monoclinic Mo4S3Se4Te (Pm, No. 6), arsenic substitutional on selenium (site 4 of 4), 1 in 8
functional: r2SCAN+D3(BJ)
lattice constant a: 5.687 Å
lattice constant b: 3.288 Å
lattice constant c: 12.72 Å
mean distance from the doped site to its 3 nearest neighbours: 2.523 Å
change in volume per atom: -1.026 %

Cd2SeTe (P3m1), (11-20) surface, 8.9 Å film
functional: DFT (PBEsol)
electron affinity: 4.07 eV

rhombohedral SrCaIr3O8 (R3m, No. 160), fluorine substitutional on oxygen (site 3 of 4), 1 in 16
functional: r2SCAN meta-GGA
density of states within about 0.4 eV of the Fermi level: 0.417 states/eV per atom

monoclinic TaNbW2 (P2/m, No. 10), neutral niobium vacancy defect, 32-atom cell, from the pure elements
functional: SevenNet-l3i5 (machine-learned potential)
defect formation energy: 2.56 eV

As2Sb2Se3Te3, neutral antimony vacancy defect (next to 3 Se and 2 Te) in a sheet, 30-atom cell, from the pure elements
functional: DFT (PBE)
defect formation energy: 1.24 eV

rhombohedral CoNiSi4 (R-3m, No. 166), neutral cobalt vacancy defect, 24-atom cell, from the pure elements
functional: PET-OMat-S (machine-learned potential)
defect formation energy: 2.97 eV

Cd4SSe3 (R3m)
functional: DFT (PBE)
computed widest gap near the Fermi level: 0.818 eV
computed gap between filled and empty levels: 0.818 eV

trigonal SrZn2Sb2 (P-3m1, No. 164)
functional: DFT (PBE)
remark: doubtful
density of states within about 0.2 eV of the Fermi level: 0.042 states/eV per atom

1T-nickel ditelluride (P-3m1, No. 164), (10-10) surface plane, 10.0 Å film
functional: r2SCAN+rVV10
work function: 4.93 eV
observed: NiTe2 (P-3m1): work function 4.5 eV (single crystal, (0001) face, 300 K, low-energy cutoff in two-photon photoemission)

chalcopyrite copper gallium ditelluride (I-42d, No. 122)
functional: DFT (PBEsol)
energy of formation: -0.25 eV per atom
observed: formation enthalpy -168.2 kJ/mol

orthorhombic CSi7 (Amm2, No. 38), neutral silicon vacancy defect (site 5 of 5), 32-atom cell
functional: r2SCAN meta-GGA
mean outward shift of the defect site's first shell of neighbours: -0.448 Å
largest shift of a host atom: 0.477 Å

monoclinic HfZrN2 (C2/m, No. 12)
functional: DFT (PBE)
lowest optical phonon at the zone centre (negative if imaginary): 117.7 cm⁻¹

Al5InN6 (P31m), (10-10) surface, 9.6 Å film
functional: DFT-LDA
computed smallest direct gap: 2.388 eV

monoclinic AlBN2 (Cm, No. 8), (010) surface plane, 6.8 Å film
functional: DFT (PBE)
surface energy: 1.40 J/m²

monoclinic Hf2ZrSe6 (C2/m, No. 12), tellurium substitutional on selenium (next to 3 Hf), 1 in 36
functional: PET-OMat-S+D3(BJ) (machine-learned potential)
substitution energy: 0.83 eV

trigonal Cu2Al3 (P-3m1, No. 164)
functional: MS2
density of states within about 0.4 eV of the Fermi level: 0.265 states/eV per atom

Ni2Cu3Al5 (Cm)
functional: DFT (PBEsol)
density of states within about 0.4 eV of the Fermi level: 0.290 states/eV per atom

tetragonal Al2BP3 (I-4m2, No. 119), neutral boron vacancy defect, 30-atom cell, from the pure elements
functional: DFT (PBEsol)
defect formation energy: 2.26 eV

rhombohedral InSbSe3 (R3m, No. 160), atomically thin sheet, 2 layers
functional: vdW-DF-cx
remark: doubtful
ionization potential: 5.01 eV

Sb2S3 (Pnma), sheet, 1 layer
functional: HSE06 hybrid DFT
ionization potential: 5.79 eV

B1 cadmium(II) selenide, (001) surface plane, 14.3 Å film
functional: DFT-LDA
remark: doubtful: it includes the strain energy of another functional's geometry
surface energy: 0.44 J/m²

1T-titanium(IV) selenide (P-3m1, No. 164), neutral selenium vacancy defect, 27-atom cell
functional: PBE+D3(BJ)
mean outward shift of the defect site's first shell of neighbours: 0.268 Å
largest shift of a host atom: 0.270 Å

B2Al3P4As (R3m), neutral B-on-Al antisite (site 3 of 3), 40-atom cell
functional: DFT-LDA
computed gap between filled and empty levels: 0.196 eV

InGa2Al2As5 (R3m)
functional: DFT (PBEsol)
shear modulus (Hill average): 36.98 GPa
Young's modulus (Hill average): 93.36 GPa
elastic constant C11: 120.9 GPa
elastic constant C12: 40.47 GPa
elastic constant C13: 33.71 GPa